Simulation summary

BaIrPtO6 (P312) was studied in DFT-HSE06, where its calculated E_gap equals 0.99 eV.
Within HISS, Pb2SeTe (I41/amd) is found to have a calculated E_gap of 0.91 eV. When PbSe0.5Te0.5 (alloy, Fm-3m) is measured, the band gap is 0.3 eV (300 K, optical gap).
Within DFT-HSE06, orthorhombic La₂Au₄Ag₃ (Fmmm) is found to have a calculated E_gap of 0.00 eV.
Within DFT-HSE06, the (1 1 0) facet of tetragonal ZrPd₄Zn₅ (P4/mmm) (8.7 Å film) is found to have a calculated E_gap of 0.00 eV.
orthorhombic MoSSe (Pnnm) was studied in MVS, where its calculated E_gap equals 1.05 eV. When MoSSe (Janus 1H monolayer, P3m1) is measured, the optical gap is 1.75 eV (monolayer, 77 K, photoluminescence).
hexagonal PdNiGe (P-62m) was studied in DFT-HSE06, where its calculated E_gap equals 0.00 eV.
Within GW (G₀W₀@r2SCAN), the (0 1 0) facet of orthorhombic SrSnS₂ (Pmn2₁) (11.8 Å film) is found to have a calculated E_gap of 1.30 eV.
The (100) surface of Ca2ZrO4 (Pbam) (5.7 Å film) was studied in HISS, where its calculated E_gap equals 3.71 eV.
Within DFT-HSE06, MgBePo2 (P-4m2) is found to have a calculated E_gap of 1.72 eV.
Within SCAN, orthorhombic CuAg₃TiTe₄ (I222) is found to have a calculated E_gap of 1.15 eV.
Within HISS, a film, in (101) orientation, of NbIr (about 9 Å thick) is found to have a calculated E_gap of 0.00 eV.
Within DFT (LDA), an ultrathin sheet of monoclinic Pd₂SeS₃ (Pc) (1 layer) is found to have a calculated E_gap of 0.65 eV.
Within r2SCAN+D3(BJ)-ATM, the (100) surface of CaAg2SnS4 (I-42m) (12.2 Å film) is found to have a calculated E_gap of 1.81 eV.
A sheet of C3N2H4I (C2/m) (1 layer) was studied in HSEsol, where its calculated E_gap equals 3.71 eV.
Within DFT-HSE06, monoclinic Mg₂La₈In (C2/m) is found to have a calculated E_gap of 0.00 eV.
The (1 0 0) facet of orthorhombic MnAl (Pmma) (14.9 Å film) was studied in DFT-HSE06, where its calculated E_gap equals 0.00 eV.
Within HISS, the (1 0 0) facet of orthorhombic In₅As₂Sb₃ (Imm2) (9.0 Å film) is found to have a calculated E_gap of 1.58 eV. When bulk InAs0.4Sb0.6 (alloy, F-43m) is measured, the optical gap is 0.1 eV (298 K, approximate composition of gap minimum; may be raised by Moss-Burstein shift, optical absorption).
Within sX-LDA, the (100) surface of BeCu2Br4 (I-42m) (5.6 Å film) is found to have a calculated E_gap of 4.50 eV.
Within DFT-PBEsol, the (0 1 0) facet of monoclinic Y₂Se₃ (C2/c) (12.0 Å film) is found to have a calculated E_gap of 1.75 eV.
monoclinic Rb₂InGaAs₂O (Cm) was studied in optB88-vdW, where its calculated E_gap equals 0.80 eV.
The (0 1 0) facet of monoclinic MoSi₃C₄ (Cm) (6.1 Å film) was studied in DFT (LDA), where its calculated E_gap equals 0.00 eV.
Within DFT-HSE06, the (1 0 0) facet of triclinic Fe₂Sn₁₃ (P-1) (13.6 Å film) is found to have a calculated E_gap of 0.00 eV.
An ultrathin sheet of orthorhombic NdTe₃ (Cmcm) (1 layer) was studied in LDA+U, where its calculated E_gap equals 0.00 eV.
Within vdW-DF3-opt2, the (1 0 1) facet of tetragonal Sc₂NiAl₄Si₂ (I4/mmm) (7.8 Å film) is found to have a calculated E_gap of 0.00 eV.
The (1 0 0) facet of tetragonal BeZnSn₂As₄ (I-4) (5.7 Å film) was studied in DFT-HSE06, where its calculated E_gap equals 0.95 eV.
tetragonal TaRh₂Ni (I4/mmm) was studied in LDA (VWN), where its calculated E_gap equals 0.00 eV.
Within HISS+SOC, the (1 1 0) facet of cubic Fr₂NiCl₆ (Fm-3m) (3.6 Å film) is found to have a calculated E_gap of 2.79 eV.
Within HLE17, a film, in (110) orientation, of PdNiCu₄ (about 9 Å thick, with Au for the outermost Cu) is found to have a calculated E_gap of 0.00 eV.
Within DFT (LDA), the (1 0 0) facet of beta-PbO₂ (P4₂/mnm) (12.5 Å film) (remark: doubtful: the gap is so narrow that the bands may be crossed or inverted) is found to have a calculated E_gap of 0.12 eV. In the lab, bulk PbO2 (β, P42/mnm) shows an optical gap of 1.7 eV.
Within DFT (LDA), the (0 1 0) facet of rhombohedral CsPbAs (R3m) (19.6 Å film) is found to have a calculated E_gap of 0.34 eV.
The (100) surface of V7Si (I4/mmm) (10.5 Å film) was studied in DFT-HSE06, where its calculated E_gap equals 0.00 eV.
tetragonal LaGa₆ (P4/nbm) was studied in DFT-HSE06, where its calculated E_gap equals 0.00 eV.